Computed values

rhombohedral Zn₈Mg₂₄Te₃₁Se in R3m, rhombohedral was studied in HSEsol, where its cell volume per atom equals 32 Å^3/atom.
tetragonal HgGd₂S₄ in I4̄2d, tetragonal was studied in r2SCAN, where its cell volume per atom equals 25 Å^3/atom.
Within r2SCAN+rVV10, triclinic In₂Rb₄S₅ in P1̄, triclinic is found to have a cell volume per atom of 31 Å^3/atom.
Within r2SCAN, monoclinic Al₉Mn₃Sr in C2/m, monoclinic is found to have a cell volume per atom of 17 Å^3/atom.
tetragonal OsCoCa₂Si₂ in P4̄m2, tetragonal was studied in r2SCAN, where its cell volume per atom equals 19 Å^3/atom.
Within r2SCAN, monoclinic Ni₃₂B₂₃S in Pm, monoclinic (non-spin-polarized) is found to have a cell volume per atom of 8 Å^3/atom.
Within r2SCAN, V13Mo26C26Cl in R-3 (no spin) is found to have a cell volume per atom of 11 Å^3/atom.
tetragonal AlNaTe₂ in I4/mcm, tetragonal was studied in r2SCAN+rVV10, where its cell volume per atom equals 29 Å^3/atom.
tetragonal IrFeLaSi₂ in I4̄m2, tetragonal was studied in r2SCAN, where its cell volume per atom equals 17 Å^3/atom.
Na3Sr4Al5 in P63/mmc was studied in r2SCAN+rVV10, where its cell volume per atom equals 28 Å^3/atom.
tetragonal Mo₈Sc₇ZnBa₁₆O₄₈ in I4mm, tetragonal was studied in r2SCAN+U, where its cell volume per atom equals 14 Å^3/atom.
Ti5As3 in Pnma was studied in r2SCAN, where its cell volume per atom equals 16 Å^3/atom.
Within r2SCAN+rVV10, KAgBi2O4 in C2 is found to have a cell volume per atom of 17 Å^3/atom.
Within r2SCAN, monoclinic Na₂ZrNbSi₂O₁₂P in Cc, monoclinic is found to have a cell volume per atom of 14 Å^3/atom.
Within LDA, orthorhombic HfY₄N₅ in Immm, orthorhombic is found to have a cell volume per atom of 13 Å^3/atom.
AuGeAs in C2 was studied in r2SCAN, where its cell volume per atom equals 22 Å^3/atom.
Within r2SCAN, cubic Rh₃₁W in Pm3̄m, cubic is found to have a cell volume per atom of 14 Å^3/atom.
orthorhombic TiSr₂O₄ in Pbam, orthorhombic was studied in r2SCAN, where its cell volume per atom equals 14 Å^3/atom. Experiment gives TiSr2O4 (I4/mmm) a volume of 13.58 Å³/atom (diffraction).
Within r2SCAN, Ba3Ta2S7 in I4/mmm is found to have a cell volume per atom of 25 Å^3/atom.
Within r2SCAN+rVV10, CuMnTe4 in P21/c is found to have a cell volume per atom of 25 Å^3/atom.
tetragonal SnHgAg₂Se₄ in I4̄2m, tetragonal was studied in r2SCAN+rVV10, where its cell volume per atom equals 28 Å^3/atom. In experiments on SnHgAg2Se4 (Pmn21), the volume is 27.13 Å³/atom (diffraction).
Sc5Se4 in I4/m (no spin) was studied in r2SCAN+rVV10, where its cell volume per atom equals 21 Å^3/atom.
monoclinic Ta₁₆FeNi₇O₄₈ in C2/m, monoclinic was studied in r2SCAN+U, where its cell volume per atom equals 11 Å^3/atom.
Within r2SCAN, orthorhombic AgTlTe in Pnma, orthorhombic is found to have a cell volume per atom of 28 Å^3/atom. When it is measured, the volume is 27.44 Å³/atom (diffraction).